Calculated properties

Measurements on HgSe (F-43m) find a thermal conductivity of 0.01 W/(cm K), or 1 W/(m K) (300 K, lattice part).
Q: What does Boltzmann equation in r2SCAN+rVV10 give for cinnabar-type HgSe (temperature: 300)?
A: The mean lattice thermal conductivity at 300 K by the Boltzmann equation in r2SCAN is 0.62 W/(m K), the lattice thermal conductivity in its worst direction at 300 K by the Boltzmann equation in r2SCAN is 0.54 W/(m K), the ratio of the best direction's lattice thermal conductivity to the worst's at 300 K by the Boltzmann equation in r2SCAN is 1.44, the mean width of the phonons, as a share of their frequency, at 300 K by the Boltzmann equation in r2SCAN is 4.42 % and the share of the lattice thermal conductivity that is tunnelling between modes at 300 K by the Boltzmann equation in r2SCAN is 15.75 %.

Task: estimate the Boltzmann equation in r2SCAN+rVV10 result for Be2GeTe3 (R3m) (temperature: 300).
Answer: mean lattice thermal conductivity at 300 K by the Boltzmann equation in r2SCAN 6.00 W/(m K), mean width of the phonons, as a share of their frequency, in r2SCAN with dispersion forces at 300 K 0.8 % and share of the lattice thermal conductivity that is tunnelling between modes at 300 K by the Boltzmann equation in r2SCAN 3.27 %

Q: What does Boltzmann equation in r2SCAN give for B1 MgSe (temperature: 300, grain: 20)?
A: The mean lattice thermal conductivity at 300 K by the Boltzmann equation in r2SCAN is 10.80 W/(m K), the lattice thermal conductivity in its worst direction at 300 K by the Boltzmann equation in r2SCAN is 10.80 W/(m K), the ratio of the best direction's lattice thermal conductivity to the worst's at 300 K by the Boltzmann equation in r2SCAN is 1.00, the mean width of the phonons, as a share of their frequency, at 300 K by the Boltzmann equation in r2SCAN is 3.20 %, the share of the lattice thermal conductivity that is tunnelling between modes at 300 K by the Boltzmann equation in r2SCAN is 1.00 % and the mean lattice thermal conductivity in r2SCAN at 300 K in grains of 20 nm is 3.5 W/(m K).

Experiment gives MgO (Fm-3m) a thermal conductivity of 40 W/(m K) (ceramic, 298 K, approximate typical value, dense, fine-grained).
Task: estimate the Boltzmann equation in r2SCAN result for h-MgO (P63/mmc) (temperature: 300).
Answer: mean lattice thermal conductivity at 300 K by the Boltzmann equation in r2SCAN 81.66 W/(m K), lattice thermal conductivity in its worst direction at 300 K by the Boltzmann equation in r2SCAN 58.48 W/(m K), ratio of the best direction's lattice thermal conductivity to the worst's at 300 K by the Boltzmann equation in r2SCAN 2.19, mean width of the phonons, as a share of their frequency, at 300 K by the Boltzmann equation in r2SCAN 0.70 % and share of the lattice thermal conductivity that is tunnelling between modes at 300 K by the Boltzmann equation in r2SCAN 0.00 %

Task: estimate the Boltzmann equation in r2SCAN result for La4BiHO3Te (Pmm2) (temperature: 300).
Answer: mean lattice thermal conductivity at 300 K by the Boltzmann equation in r2SCAN 4.04 W/(m K), lattice thermal conductivity in r2SCAN at 300 K in the worst direction 1.23 W/(m K), ratio of the lattice thermal conductivity in r2SCAN at 300 K in the best direction to that in the worst 4.5, mean width of the phonons, as a share of their frequency, in r2SCAN at 300 K 1.8 % and share of the lattice thermal conductivity that is tunnelling between modes at 300 K by the Boltzmann equation in r2SCAN 3.00 %

Task: estimate the Boltzmann equation in r2SCAN+rVV10 result for orthorhombic CsRb₂VTe₄ (Pnma, #62) (temperature: 300).
Answer: mean lattice thermal conductivity at 300 K by the Boltzmann equation in r2SCAN 0.27 W/(m K), lattice thermal conductivity in its worst direction at 300 K by the Boltzmann equation in r2SCAN 0.27 W/(m K), ratio of the best direction's lattice thermal conductivity to the worst's at 300 K by the Boltzmann equation in r2SCAN 1.07, mean width of the phonons, as a share of their frequency, in r2SCAN with dispersion forces at 300 K 5.3 % and share of the lattice thermal conductivity that is tunnelling between modes in r2SCAN with dispersion forces at 300 K 39 %

Q: What does Boltzmann equation in r2SCAN give for tetragonal NaMnAs (P4/nmm, #129) (temperature: 300) (remark: without scattering by spins)?
A: The mean lattice thermal conductivity at 300 K by the Boltzmann equation in r2SCAN is 4.47 W/(m K), the lattice thermal conductivity in r2SCAN at 300 K in the worst direction is 2.41 W/(m K) and the ratio of the lattice thermal conductivity in r2SCAN at 300 K in the best direction to that in the worst is 2.3.

Task: estimate the Boltzmann equation in r2SCAN+rVV10 result for Be2TeSe (I-42d) (temperature: 300).
Answer: mean lattice thermal conductivity at 300 K by the Boltzmann equation in r2SCAN 44.39 W/(m K), lattice thermal conductivity in r2SCAN with dispersion forces at 300 K in the worst direction 44.2 W/(m K), ratio of the best direction's lattice thermal conductivity to the worst's at 300 K by the Boltzmann equation in r2SCAN 1.01, mean width of the phonons, as a share of their frequency, at 300 K by the Boltzmann equation in r2SCAN 0.25 % and share of the lattice thermal conductivity that is tunnelling between modes at 300 K by the Boltzmann equation in r2SCAN 0.45 %

Task: estimate the Boltzmann equation in r2SCAN result for DyInO3 (R-3) (temperature: 300).
Answer: mean lattice thermal conductivity at 300 K by the Boltzmann equation in r2SCAN 9.71 W/(m K), lattice thermal conductivity in r2SCAN at 300 K in the worst direction 9.30 W/(m K), ratio of the best direction's lattice thermal conductivity to the worst's at 300 K by the Boltzmann equation in r2SCAN 1.07, mean width of the phonons, as a share of their frequency, at 300 K by the Boltzmann equation in r2SCAN 2.10 % and share of the lattice thermal conductivity that is tunnelling between modes at 300 K by the Boltzmann equation in r2SCAN 3.00 %

Q: What does Boltzmann equation in r2SCAN give for Al6TeO12 (R-3) (temperature: 300)?
A: The mean lattice thermal conductivity at 300 K by the Boltzmann equation in r2SCAN is 21.87 W/(m K), the lattice thermal conductivity in r2SCAN at 300 K in the worst direction is 21.0 W/(m K), the ratio of the best direction's lattice thermal conductivity to the worst's at 300 K by the Boltzmann equation in r2SCAN is 1.12, the mean width of the phonons, as a share of their frequency, at 300 K by the Boltzmann equation in r2SCAN is 0.68 % and the share of the lattice thermal conductivity that is tunnelling between modes at 300 K by the Boltzmann equation in r2SCAN is 2.63 %.

Task: estimate the Boltzmann equation in r2SCAN result for β-TeO₃ (temperature: 300, grain: 20).
Answer: mean lattice thermal conductivity at 300 K by the Boltzmann equation in r2SCAN 59.92 W/(m K), lattice thermal conductivity in its worst direction at 300 K by the Boltzmann equation in r2SCAN 50.52 W/(m K), ratio of the best direction's lattice thermal conductivity to the worst's at 300 K by the Boltzmann equation in r2SCAN 1.56, mean width of the phonons, as a share of their frequency, at 300 K by the Boltzmann equation in r2SCAN 0.66 %, share of the lattice thermal conductivity that is tunnelling between modes at 300 K by the Boltzmann equation in r2SCAN 0.79 % and mean lattice thermal conductivity in r2SCAN at 300 K in grains of 20 nm 12.4 W/(m K)

Task: estimate the Boltzmann equation in r2SCAN result for rhombohedral MgHf(BO₃)₂ (R3̄, #148) (temperature: 300).
Answer: mean lattice thermal conductivity at 300 K by the Boltzmann equation in r2SCAN 9.24 W/(m K), lattice thermal conductivity in its worst direction at 300 K by the Boltzmann equation in r2SCAN 7.77 W/(m K), ratio of the best direction's lattice thermal conductivity to the worst's at 300 K by the Boltzmann equation in r2SCAN 1.28, mean width of the phonons, as a share of their frequency, at 300 K by the Boltzmann equation in r2SCAN 1.22 % and share of the lattice thermal conductivity that is tunnelling between modes at 300 K by the Boltzmann equation in r2SCAN 2.94 %

Task: estimate the Boltzmann equation in r2SCAN result for rhombohedral BaPbHf₂(BO₃)₄ (R3̄, #148) (temperature: 300).
Answer: mean lattice thermal conductivity at 300 K by the Boltzmann equation in r2SCAN 1.81 W/(m K), lattice thermal conductivity in its worst direction at 300 K by the Boltzmann equation in r2SCAN 1.27 W/(m K), ratio of the best direction's lattice thermal conductivity to the worst's at 300 K by the Boltzmann equation in r2SCAN 1.65, mean width of the phonons, as a share of their frequency, in r2SCAN at 300 K 3.5 % and share of the lattice thermal conductivity that is tunnelling between modes at 300 K by the Boltzmann equation in r2SCAN 24.55 %

In the lab, BiTeI (P3m1) shows a thermal conductivity of 1 W/(m K) (polycrystal, 300 K, less the electrons' part, laser flash with Dulong-Petit heat capacity).
Task: estimate the Boltzmann equation in r2SCAN+rVV10 result for rhombohedral BiTeI (R3̄m, #166) (temperature: 300).
Answer: mean lattice thermal conductivity at 300 K by the Boltzmann equation in r2SCAN 2.31 W/(m K), lattice thermal conductivity in its worst direction at 300 K by the Boltzmann equation in r2SCAN 0.61 W/(m K), ratio of the best direction's lattice thermal conductivity to the worst's at 300 K by the Boltzmann equation in r2SCAN 5.16, mean width of the phonons, as a share of their frequency, at 300 K by the Boltzmann equation in r2SCAN 1.78 % and share of the lattice thermal conductivity that is tunnelling between modes at 300 K by the Boltzmann equation in r2SCAN 1.53 %

Task: estimate the Boltzmann equation in r2SCAN result for Be2SiO4 (R-3) (temperature: 300, grain: 20).
Answer: mean lattice thermal conductivity at 300 K by the Boltzmann equation in r2SCAN 63.15 W/(m K), lattice thermal conductivity in its worst direction at 300 K by the Boltzmann equation in r2SCAN 52.20 W/(m K), ratio of the best direction's lattice thermal conductivity to the worst's at 300 K by the Boltzmann equation in r2SCAN 1.63, mean width of the phonons, as a share of their frequency, at 300 K by the Boltzmann equation in r2SCAN 0.31 %, share of the lattice thermal conductivity that is tunnelling between modes at 300 K by the Boltzmann equation in r2SCAN 1.43 % and mean lattice thermal conductivity in r2SCAN at 300 K in grains of 20 nm 10.9 W/(m K)

Q: What does Boltzmann equation in r2SCAN+D4 give for rhombohedral AlGeSe (R3̄m, #166) (temperature: 300)?
A: The mean lattice thermal conductivity at 300 K by the Boltzmann equation in r2SCAN is 21.31 W/(m K), the lattice thermal conductivity in r2SCAN with dispersion forces at 300 K in the worst direction is 1.85 W/(m K), the ratio of the best direction's lattice thermal conductivity to the worst's at 300 K by the Boltzmann equation in r2SCAN is 16.73, the mean width of the phonons, as a share of their frequency, in r2SCAN with dispersion forces at 300 K is 0.6 % and the share of the lattice thermal conductivity that is tunnelling between modes at 300 K by the Boltzmann equation in r2SCAN is 0.00 %.

Q: What does Boltzmann equation in r2SCAN+rVV10 give for orthorhombic NaGaSb₄ (Pnma, #62) (temperature: 300)?
A: The mean lattice thermal conductivity at 300 K by the Boltzmann equation in r2SCAN is 0.79 W/(m K), the lattice thermal conductivity in its worst direction at 300 K by the Boltzmann equation in r2SCAN is 0.41 W/(m K), the ratio of the best direction's lattice thermal conductivity to the worst's at 300 K by the Boltzmann equation in r2SCAN is 3.69, the mean width of the phonons, as a share of their frequency, at 300 K by the Boltzmann equation in r2SCAN is 3.98 % and the share of the lattice thermal conductivity that is tunnelling between modes at 300 K by the Boltzmann equation in r2SCAN is 14.33 %.

Task: estimate the Boltzmann equation in r2SCAN+rVV10 result for orthorhombic ordered K₀.₅Na₀.₅GaSb₄ (Pmn2₁, #31) (temperature: 300).
Answer: mean lattice thermal conductivity at 300 K by the Boltzmann equation in r2SCAN 0.78 W/(m K), lattice thermal conductivity in its worst direction at 300 K by the Boltzmann equation in r2SCAN 0.37 W/(m K), ratio of the best direction's lattice thermal conductivity to the worst's at 300 K by the Boltzmann equation in r2SCAN 4.29, mean width of the phonons, as a share of their frequency, at 300 K by the Boltzmann equation in r2SCAN 3.17 % and share of the lattice thermal conductivity that is tunnelling between modes at 300 K by the Boltzmann equation in r2SCAN 13.82 %

Task: estimate the Boltzmann equation in r2SCAN result for Be3SiP2Se2 (P-4m2) (temperature: 300, grain: 20).
Answer: mean lattice thermal conductivity at 300 K by the Boltzmann equation in r2SCAN 65.94 W/(m K), lattice thermal conductivity in its worst direction at 300 K by the Boltzmann equation in r2SCAN 42.20 W/(m K), ratio of the best direction's lattice thermal conductivity to the worst's at 300 K by the Boltzmann equation in r2SCAN 1.84, mean width of the phonons, as a share of their frequency, at 300 K by the Boltzmann equation in r2SCAN 0.23 %, share of the lattice thermal conductivity that is tunnelling between modes at 300 K by the Boltzmann equation in r2SCAN 0.12 % and mean lattice thermal conductivity in r2SCAN at 300 K in grains of 20 nm 9.82 W/(m K)

As measured, AlN (P63mc) has a thermal conductivity of 285 W/(m K) (295 K).
Task: estimate the Boltzmann equation in r2SCAN result for wurtzite AlN (P6₃mc, #186) (temperature: 300).
Answer: mean lattice thermal conductivity at 300 K by the Boltzmann equation in r2SCAN 336.69 W/(m K), lattice thermal conductivity in r2SCAN at 300 K in the worst direction 312 W/(m K), ratio of the best direction's lattice thermal conductivity to the worst's at 300 K by the Boltzmann equation in r2SCAN 1.12, mean width of the phonons, as a share of their frequency, at 300 K by the Boltzmann equation in r2SCAN 0.20 % and share of the lattice thermal conductivity that is tunnelling between modes at 300 K by the Boltzmann equation in r2SCAN 0.00 %

Q: What does Boltzmann equation in r2SCAN+rVV10 give for Cu5Sc3Se7 (P3) (temperature: 300)?
A: The mean lattice thermal conductivity at 300 K by the Boltzmann equation in r2SCAN is 1.04 W/(m K), the lattice thermal conductivity in its worst direction at 300 K by the Boltzmann equation in r2SCAN is 0.94 W/(m K), the ratio of the best direction's lattice thermal conductivity to the worst's at 300 K by the Boltzmann equation in r2SCAN is 1.16 and the mean width of the phonons, as a share of their frequency, at 300 K by the Boltzmann equation in r2SCAN is 6.77 %.

Task: estimate the Boltzmann equation in r2SCAN result for orthorhombic VS (Pmmn, #59) (temperature: 300, grain: 20) (remark: without scattering by spins).
Answer: mean lattice thermal conductivity at 300 K by the Boltzmann equation in r2SCAN 19.51 W/(m K), lattice thermal conductivity in its worst direction at 300 K by the Boltzmann equation in r2SCAN 16.39 W/(m K), ratio of the best direction's lattice thermal conductivity to the worst's at 300 K by the Boltzmann equation in r2SCAN 1.45 and mean lattice thermal conductivity in r2SCAN at 300 K in grains of 20 nm 7.7 W/(m K)

Q: What does Boltzmann equation in r2SCAN give for trigonal Li₂MgS₂ (P3̄m1, #164) (temperature: 300, grain: 20)?
A: The mean lattice thermal conductivity at 300 K by the Boltzmann equation in r2SCAN is 6.31 W/(m K), the lattice thermal conductivity in its worst direction at 300 K by the Boltzmann equation in r2SCAN is 6.26 W/(m K), the ratio of the best direction's lattice thermal conductivity to the worst's at 300 K by the Boltzmann equation in r2SCAN is 1.02, the mean width of the phonons, as a share of their frequency, at 300 K by the Boltzmann equation in r2SCAN is 1.99 %, the share of the lattice thermal conductivity that is tunnelling between modes at 300 K by the Boltzmann equation in r2SCAN is 3.74 % and the mean lattice thermal conductivity in r2SCAN at 300 K in grains of 20 nm is 3.5 W/(m K).

Q: What does Boltzmann equation in r2SCAN give for orthorhombic ScSnSbO₆ (Cmmm, #65) (temperature: 300)?
A: The mean lattice thermal conductivity at 300 K by the Boltzmann equation in r2SCAN is 26.38 W/(m K), the lattice thermal conductivity in its worst direction at 300 K by the Boltzmann equation in r2SCAN is 14.61 W/(m K), the ratio of the best direction's lattice thermal conductivity to the worst's at 300 K by the Boltzmann equation in r2SCAN is 2.91, the mean width of the phonons, as a share of their frequency, at 300 K by the Boltzmann equation in r2SCAN is 0.90 % and the share of the lattice thermal conductivity that is tunnelling between modes at 300 K by the Boltzmann equation in r2SCAN is 2.00 %.